{"formula": "HfZrO4", "sg": "P-4m2", "xc": "DFT (LDA)", "energy of formation [eV per atom]": -3.8}
{"formula": "ordered Hf0.25Zr0.25Ti0.5O2", "sg": "Pmmm, #47", "case": "-2% biaxial strain in the (001) plane", "xc": "DFT-PBE", "energy relative to the unstrained cell [meV/atom]": 16.94, "mean in-plane stress, positive in tension [GPa]": -11.95}
{"formula": "ordered Ta0.5Nb0.5WAs4", "sg": "Cm, #8", "case": "-1% biaxial strain in the (100) plane", "xc": "DFT (r2SCAN)", "lattice constant a [Å]": 13.68, "lattice constant b [Å]": 3.355, "lattice constant c [Å]": 9.134, "density [g/cm³]": 9.899, "mean distance to the nearest neighbour [Å]": 2.562, "shortest distance from As to its first shell of neighbours [Å]": 2.429}
{"formula": "HfZrNbN3", "sg": "I4mm", "case": "+2% biaxial strain in the (110) plane, other dimensions held", "xc": "DFT (r2SCAN)", "mean distance to the nearest neighbour [Å]": 2.225, "shortest distance from Nb to its first shell of neighbours [Å]": 2.255, "longest distance from Nb to its first shell of neighbours [Å]": 2.398}
{"formula": "BaHfCr2O7", "sg": "Imma, #74", "xc": "hybrid DFT (HSE06)", "net moment [μB per atom]": 0.4}
{"formula": "CdZn3Te4", "sg": "P3m1", "xc": "r²SCAN+D3(BJ)", "remark": "doubtful: it includes the strain energy of another functional's geometry", "energy of formation [eV per atom]": -0.5}
{"formula": "ordered GeS0.25Se0.5Te0.25", "sg": "Pm, #6", "case": "+3% uniaxial strain along [001]", "xc": "rev-vdW-DF2", "computed smallest direct gap [eV]": 0.621}
{"formula": "VMoN2", "sg": "Pmm2, #25", "xc": "MACE-MPA-0 (machine-learned potential)", "remark": "without LO-TO splitting", "top optical phonon [cm⁻¹]": 500}
{"formula": "antifluorite Mg2Pb", "case": "+1% uniaxial strain along [110]", "xc": "DFT-PBE", "volume [Å³ per atom]": 28, "lab value": "unstrained Mg2Pb (Fm-3m): volume = 26.62 Å³/atom (diffraction)"}
{"formula": "TiW3", "sg": "P2/m, #10", "case": "+1.5% uniaxial strain along [001]", "xc": "DFT-PBE", "density of states within about 0.2 eV of the Fermi level [states/eV per atom]": 0.874, "energy relative to the unstrained cell [meV/atom]": 2.680, "uniaxial stress, positive in tension [GPa]": 3.415}
{"formula": "ordered In0.5Ga0.5N", "sg": "R-3m, #166", "xc": "TPSS", "volume [Å³ per atom]": 11}
{"formula": "Cd2Bi2O7", "sg": "Fd-3m, #227", "case": "on the lattice of Cd2Sb2O7", "xc": "DFT-PBE", "mean distance to the nearest neighbour [Å]": 2.113, "mean distance from the Bi site to its 6 nearest neighbours [Å]": 2.057}
{"formula": "wurtzite AlN", "sg": "P6_3mc, #186", "case": "+1.5% biaxial strain in the (0001) plane, other dimensions held", "xc": "WC", "computed smallest direct gap [eV]": 3.656, "lab value": "unstrained AlN (adamantine, P63mc): band gap = 6.2 eV (300 K)"}
{"formula": "NaCl-type LaN", "case": "+3% biaxial strain in the (001) plane", "xc": "DFT-PBEsol", "computed band gap [eV]": 0.0}
{"formula": "PdNi2", "sg": "Immm, #71", "case": "+1.5% uniaxial strain along [001]", "xc": "MEAM (force field)", "volume [Å³ per atom]": 12}
{"formula": "BaSr2Ti2SnO9", "sg": "P3m1, #156", "case": "+2% biaxial strain in the (11-20) plane", "xc": "DFT-PBE", "remark": "doubtful", "mean electron mass [electron masses]": 1.39}
{"formula": "In2AlN3", "sg": "P3m1, #156", "xc": "HSE06@PBE", "computed band gap [eV]": 1.1}
{"formula": "SnSSe", "sg": "P3m1, #156", "case": "+2.4% biaxial strain in the (0001) plane", "xc": "CHGNet 0.3.0+D3(BJ) (machine-learned potential)", "energy relative to the unstrained cell [meV/atom]": 4.420, "mean in-plane stress, positive in tension [GPa]": 1.203}
{"formula": "GeBi2Te4", "case": "2D slab", "xc": "vdW-DF", "electron affinity [eV]": 4.0}
{"formula": "Fe3CoB4", "sg": "Pm, #6", "case": "-2% uniaxial strain along [001]", "xc": "DFT (r2SCAN)", "longest distance from Fe to its first shell of neighbours [Å]": 2.198, "mean transverse strain [%]": 0.562}
{"formula": "Ga5AlN6", "sg": "P3m1", "case": "-2.4% biaxial strain in the (10-10) plane", "xc": "GFN1-xTB (tight binding)", "energy relative to the unstrained cell [meV/atom]": 9.486, "mean in-plane stress, positive in tension [GPa]": -5.048}
{"formula": "LiCr2InF8", "sg": "I422, #97", "case": "+2.4% biaxial strain in the (001) plane", "xc": "DFT-PBE", "strain normal to the (001) plane [%]": -1.164}
{"formula": "ZrCl4", "sg": "P2/c, #13", "case": "at 1.5 GPa", "xc": "GLLB-SC", "mean electron mass [electron masses]": 2.13}
{"formula": "ordered Mg0.5Zn0.5SnO3", "sg": "Cm, #8", "xc": "MACE-MPA-0+D3(BJ) (machine-learned potential)", "energy of formation [eV per atom]": -2.0}
{"formula": "β-SbO2", "sg": "C2/c, #15", "case": "-1.5% uniaxial strain along [100]", "xc": "DFT-PBEsol", "energy relative to the unstrained cell [meV/atom]": 2.076, "uniaxial stress, positive in tension [GPa]": -3.512}
{"formula": "Sr3Hf2SnO9", "sg": "P-3m1, #164", "case": "+0.8% biaxial strain in the (0001) plane", "xc": "PET-OMAD-S (machine-learned potential)", "volume [Å³ per atom]": 14}
{"formula": "Sb2SeTe2", "case": "2D slab, +0.75% biaxial strain in its plane", "xc": "DFT (LDA)", "hole mass (harmonic mean over directions) [m_e]": 0.502, "energy relative to the unstrained cell [meV/atom]": 0.917, "mean in-plane stress, positive in tension [N/m]": 0.648}
{"formula": "ZnNi3O4", "sg": "R-3m, #166", "case": "+2% biaxial strain in the (0001) plane", "xc": "DFT-PBE", "net moment [μB per atom]": 0.0}
{"formula": "ordered In1.5Al0.5O3", "sg": "R3, #146", "case": "-1.6% biaxial strain in the (0001) plane", "xc": "PET-OMat-S (machine-learned potential)", "volume [Å³ per atom]": 12}
{"formula": "Tl2TeCl6", "sg": "Fm-3m, #225", "case": "+1% uniaxial strain along [001]", "xc": "PET-MAD-S 1.6 (machine-learned potential)", "remark": "without LO-TO splitting", "top optical phonon [cm⁻¹]": 302}
{"formula": "ordered GaP0.25Sb0.75", "sg": "Amm2, #38", "xc": "DFT-PBE", "volume [Å³ per atom]": 28}
{"formula": "ordered InP0.375As0.625", "sg": "Pm, #6", "case": "+1% biaxial strain in the (001) plane", "xc": "DFT (r2SCAN)", "longest distance from As to its first shell of neighbours [Å]": 2.660, "strain normal to the (001) plane [%]": -0.572}